Computed values

CaF2-type CoSi2, (111) plane strained biaxially by -1% by SevenNet-l3i5 (machine-learned potential) -> V/N 13 Å³/atom [measured: unstrained CoSi2 (Fm-3m): volume = 12.87 Å³/atom (diffraction)]
B1 CaTe by PBEsol -> V/N 31 Å³/atom [measured: volume = 31.93 Å³/atom (diffraction)]